First-principles data

1. Cu₈NiCo₃ (#164): HSEsol net magnetization 0.6 μB/atom
2. TlNiMg₄ (#97): HSE06 hybrid DFT computed VBM–CBM gap 0.0 eV
3. Al₂ScIn₂N₅ (#160): r2SCAN meta-GGA V/N 13 A^3/atom
4. InCu₂CaS₄ (#121): PET-MAD-S 1.6 (machine-learned potential) V/N 20 A^3/atom
5. HgZnS₂ (#31): M06-2X computed minimum direct band gap 3.934 eV
6. MgCu2GeSe4 (I-42m): DFT (PBEsol) V/N 22 A^3/atom
7. CdRb₂I₃Cl (#71): r2SCAN+D3(BJ) V/N 40 A^3/atom
8. GaIn₃Sb₄ (#115): PET-OMAD-S (machine-learned potential) heat of formation -0.1 eV/atom
9. NiFeCo₂Zr₈ (#89): HSE03 density of states within about 0.4 eV of the Fermi energy 0.820 states/eV per atom
10. CoPtSi (#216): MACE-MPA-0 (machine-learned potential) polycrystalline longitudinal sound velocity 4.891 km/s, polycrystalline shear wave velocity 2.405 km/s, Θ_D (elastic) 334.0 K
11. Rh₁₀ScZr (#12), -0.75% uniaxial strain along [100]: PET-OMAD-S (machine-learned potential) energy relative to the unstrained structure 0.610 meV per atom, uniaxial tensile stress (negative in compression) -1.832 GPa
12. AlLuO₃ (#11): HSE06+BSE BSE refractive index at 589 nm 1.833; vs experimental value: AlLuO3 (Pnma): refractive index 1.94 (298 K, Ce-activated)
13. HfMoN2 (P-6m2): PET-MAD-S 1.6 (machine-learned potential) V/N 13 A^3/atom
14. GaMoHf (#129): HSE06 hybrid DFT density of states within about 0.4 eV of the Fermi energy 0.330 states/eV per atom
15. Nb₂Ti₂ZrHfN₆ (#38): HSE06 hybrid DFT density of states within about 0.4 eV of the Fermi energy 0.323 states/eV per atom
16. TaSrNO₂ (#108): DFT (PBEsol) (remark: doubtful) low-frequency dielectric constant 47; vs experimental value: TaSrNO2 (alloy, I4/mcm): static permittivity 80 (film, capacitance)
17. CuZr₃ (#123): r2SCAN-L heat of formation -0.1 eV/atom
18. Zn₂CdRbKSe₄ (#8): r2SCAN meta-GGA heat of formation -1.0 eV/atom
19. WZrGe (#189): HSE06 hybrid DFT computed VBM–CBM gap 0.0 eV
20. VTi₃C₂Si₂ (#156): r2SCAN meta-GGA heat of formation -0.8 eV/atom
21. CdRh₂Pt (#65): PET-MAD-S 1.6 (machine-learned potential) VRH shear modulus G 81.26 GPa, VRH-averaged elastic modulus E 214.6 GPa, ν_H 0.320, polycrystalline longitudinal sound velocity 4.688 km/s, polycrystalline shear wave velocity 2.410 km/s, Θ_D (elastic) 324.2 K
22. PtCoSi₂ (#26): HSE06 hybrid DFT heat of formation -0.6 eV/atom
23. CuRu₂Nb (#123): HISS V/N 14 A^3/atom
24. AgHfSc₂ (#123): OFR2 density of states within about 0.2 eV of the Fermi energy 1.073 states/eV per atom, Fermi velocity averaged over the Fermi surface 2.688 10⁵ m/s
25. MoTi₃C₄ (#166): GFN1-xTB (tight binding) (remark: without LO-TO splitting) maximum zone-center phonon frequency (no LO-TO splitting) 575 cm⁻¹
26. LiTeO3F (C2/m): MS-B86bl (remark: doubtful: it includes the strain energy of another functional's geometry) heat of formation -1.2 eV/atom
27. TiNaPoTe (#166): DFT (PBEsol) net magnetization 0.2 μB/atom
28. CoZrSi₂ (#166): SG4 computed VBM–CBM gap 0.0 eV
29. TaNbSn (I4mm): DFT (PBEsol) V/N 19 A^3/atom
30. LiAgGeO3 (P212121): r2SCAN+D3(BJ) computed VBM–CBM gap 1.4 eV
31. Ta3Be2 (P4/mbm), on the lattice of Ta3B2: DFT (PBEsol) average nearest-neighbour interatomic distance 2.261 Å, avg. 1NN shell distance (Be site) 1.975 Å
32. PdPtFe₂ (#123), +2.4% biaxial strain in the (001) plane, other dimensions held: SevenNet-l3i5 (machine-learned potential) energy relative to the unstrained structure 17.35 meV per atom, average in-plane stress (tensile positive) 8.133 GPa